Al2PAs [P3m1], Hg substituting for Al (next to 3 As and 1 P), 1 in 18 by GGA-PBE → ΔE_sub 2.15 eV
ZnCuO₂ [#156], (11-20) slab, 4.8 Å thick by GGA-PBEsol → surface energy σ 0.96 J/m²
ordered In₀.₅Ga₀.₅S [#156], two-dimensional structure, number of layers: 1 by r²SCAN+D3(BJ) (remark: doubtful: it includes the strain energy of another functional's geometry) → E_f -0.70 eV/atom
TiWSi4 [F222], (110) surface, 6.0 Å film by GGA-PBE → work function φ 4.39 eV
KSn2AsBr2 [P-6m2], neutral Br vacancy, 24-atom cell by GGA-PBEsol → avg. 1NN radial relaxation around the defect (+ outward, − inward) -0.147 angstrom, maximum host-atom displacement 0.442 angstrom
CuSnO₂ [#99], two-dimensional structure, number of layers: 1 by PBE+D3 (remark: doubtful) → work function φ 4.80 eV
Mn₂CrO₆, two-dimensional structure by LDA → magnetic moment 0.89 μB per atom
ordered HfSnS₃.₅Te₀.₅ [#8], neutral Teᵢ center, 24-atom simulation cell, with respect to the elemental phases by rSCAN (remark: doubtful: it includes the strain energy of another functional's geometry) → defect formation energy 1.56 eV
Al₂SrSi₂ [#164], (11-20) slab, 12.5 Å thick by GGA-PBEsol → surface energy σ 0.87 J/m²
InGaSb2 [P3m1], Ge substituting for Sb (site 5 of 6), 1 in 18 by LDA → lattice parameter a 4.416 angstrom, lattice parameter c 21.57 angstrom, average of the 4 shortest interatomic distances from the doping site 2.531 angstrom, atomic volume change ΔΩ/Ω0 -1.390 %
ordered GaTe₀.₅Se₀.₅ [#160], As_Se center, ε_biaxial = -0.5%, strain plane (0001) in the ordered-cell basis, As doping level 14.3% by PBE+D3(BJ) → computed occupied-unoccupied gap 0.000 eV
wurtzite GaP [P63mc], (11-20) surface, 7.7 Å film by PET-OMAD-S (machine-learned potential) → surface energy σ 0.79 J/m² [lab value: GaP (F-43m): surface energy 2.6 J/m² (single crystal, (100) face, indentation bend fracture)]
HfZr2Ni3Al3 [Amm2] by SevenNet-l3i5 (machine-learned potential) → volume per atom 15.9 Å³/atom
PdTiSi₂ [#31], (010) slab, 5.7 Å thick by r²SCAN (remark: doubtful) → density of electronic states g(E) within roughly 0.2 eV on either side of the Fermi level 0.512 states/eV per atom
GeC₃Si₆ [#8], neutral v_Si center (site 6 of 6), 30-atom simulation cell by GGA-PBEsol → density of electronic states g(E) within roughly 0.4 eV on either side of the Fermi level 0.179 states/eV per atom
Sn2SiGeC4 [P-4m2] by r²SCAN → computed widest gap in the density of states around EF 1.508 eV, computed occupied-unoccupied gap 1.508 eV
calcium nitride chloride [#166], (11-20) slab, 10.9 Å thick by GGA-PBEsol → computed bandgap 1.38 eV
GaAlS₃ [#161] by GGA-PBEsol → mass density 3.634 g cm⁻³, ⟨dNN⟩ 2.384 angstrom, lattice parameter a 6.089 angstrom, lattice parameter c 16.47 angstrom, average distance from Al to its 6 nearest neighbors 2.413 angstrom
PtSeTe [#8], Br_Se center (site 2 of 3), 1 of 9 replaced by GGA-PBEsol → lattice parameter a 12.11 angstrom, b-axis lattice constant 3.923 angstrom, lattice parameter c 8.490 angstrom, average of the 3 shortest interatomic distances from the doping site 2.707 angstrom, atomic volume change ΔΩ/Ω0 0.933 %
ordered Ge₀.₂Si₀.₈ [#8], Mg_Si center (site 6 of 8), 1 of 24 replaced by LDA (remark: doubtful: it includes the strain energy of another functional's geometry) → ΔE_sub 2.06 eV
AlRu₂Ta [#123], (110) slab, 6.5 Å thick by GGA-PBEsol → work function φ 4.76 eV
silicon-I by GGA-PBEsol → volume per atom 20.1 Å³/atom [lab value: volume 20.02 Å³/atom (diffraction)]
ordered Mg₀.₇₅Cd₀.₂₅O [#221] by MACE-MPA-0 (machine-learned potential) → incompressibility 141 GPa
B1 lead sulfide by GGA-PBE → volume per atom 26.9 Å³/atom [lab value: volume 26.06 Å³/atom (250 K, diffraction)]